In experiments on GdTaO4 (P2/c), the volume is 12.61 Å³/atom (diffraction). r2SCANh predicts that M'-gadolinium orthotantalate has a mean atomic volume of 12.6 A^3/atom.

MACE-MPA-0+D3(BJ) (machine-learned potential) gives Ba3HfTiSnO9 (P3m1) a mean atomic volume of 13.9 A^3/atom.

DFT-r2SCAN gives LaPdBi (F-43m) a mean atomic volume of 27.7 A^3/atom.

In the lab, unstrained NbO (Pm-3m) shows a volume of 12.44 Å³/atom (diffraction). SevenNet-0 (machine-learned potential) gives NbO (Pm-3m) (+1% biaxial strain in the (110) plane) a mean atomic volume of 13.0 A^3/atom.

GFN1-xTB (tight binding) gives In2GaN3 (P-3m1) ((0001) biaxial strain, ε = +1%) a mean atomic volume of 13.2 A^3/atom.

In the lab, unstrained CdS (F-43m) shows a volume of 24.81 Å³/atom (diffraction). DFT (LDA) predicts that CdS (cadmium(II) sulfide) (R3m) ((0001) biaxial strain, ε = +1.5%) has a mean atomic volume of 24.4 A^3/atom.

DFT-r2SCAN predicts that In4Al2N3P3 (C222) has a mean atomic volume of 18.2 A^3/atom.

N12 gives RhAsS (Pca21) a mean atomic volume of 15.8 A^3/atom.

rVV10 predicts that TiSnTaSe6 (P3m1) ((10-10) biaxial strain, ε = +1%) has a mean atomic volume of 24.6 A^3/atom.

DFT-r2SCAN gives NbRuPtAl (I-4m2) a mean atomic volume of 15.1 A^3/atom.

DFT-r2SCAN gives ordered HgS0.75Te0.25 (Cm) a mean atomic volume of 28.1 A^3/atom.

As measured, GeO2 (P42/mnm) has a volume of 9.26 Å³/atom (diffraction). DFT (LDA) gives GeO2 (germanium oxide) (Ama2) a mean atomic volume of 15.2 A^3/atom.

DFT-PBEsol predicts that ordered Ba0.5Sr0.5O2 (Amm2) has a mean atomic volume of 18.8 A^3/atom.

DFT-PBEsol gives B4P3Sb (Amm2) a mean atomic volume of 13.1 A^3/atom.

rev-vdW-DF2 predicts that WSTe (P-3m1) has a mean atomic volume of 21.6 A^3/atom.

HSE12s gives Mn2RhB2 (Cmmm) (remark: doubtful) a mean atomic volume of 11.2 A^3/atom.

SCAN+rVV10 predicts that CsBeP (P4/nmm) has a mean atomic volume of 23.4 A^3/atom.

MACE-MPA-0 (machine-learned potential) gives TiHfSb (I4mm) a mean atomic volume of 19.7 A^3/atom.

MACE-MPA-0 (machine-learned potential) gives PdNi2Sn4 (R-3m) (at a pressure of 12 GPa) a mean atomic volume of 17.9 A^3/atom.

TM gives Ca2Ir3As (R-3m) a mean atomic volume of 17.5 A^3/atom.

r2SCAN+D3(BJ)-ATM predicts that RbSnBr3 (rubidium tin tribromide) (R-3c) has a mean atomic volume of 37.2 A^3/atom.

MACE-MPA-0+D3(BJ) (machine-learned potential) gives Ca2Sc2O5 (P4/mmm) a mean atomic volume of 13.6 A^3/atom.

MACE-MPA-0 (machine-learned potential) predicts that LaMgZn2 (Amm2) (remark: doubtful: it relaxed to a cell whose proportions differ from the given one's by over 8%) has a mean atomic volume of 23.2 A^3/atom.

DFT-PBEsol gives ordered Cs0.25Rb0.75HSe (P1) (uniaxially strained by -2% along [100]) a mean atomic volume of 28.8 A^3/atom.